Simulation summary

According to r²SCAN+rVV10, Ag₅UCl₁₂ [#2] has a volume per atom of 24.8 Å³/atom. According to DFT (r2SCAN), Zr₃RhAu₂Al₃ [#189] has a volume per atom of 18.1 Å³/atom. At the DFT (r2SCAN) level, CsCdVO₄ [#4] shows a volume per atom of 19.5 Å³/atom. At the r²SCAN+U level, Ag₂Ni₂AsO₆ [#12] shows a volume per atom of 12.1 Å³/atom. According to DFT (r2SCAN), Ba2Pd3Ga4Ge [P-4m2] has a volume per atom of 21.5 Å³/atom. According to r²SCAN+rVV10, Ca₃MgBr₂Cl₆ [#12] has a volume per atom of 27.1 Å³/atom. At the DFT (r2SCAN) level, Ni₅Ga₃ [#55] shows a volume per atom of 11.5 Å³/atom. Measurements on Ni5Ga3 (Cmmm) find a volume of 11.92 Å³/atom (diffraction). According to DFT (r2SCAN), BaCa₂Pt₂ [#36] has a volume per atom of 28.2 Å³/atom.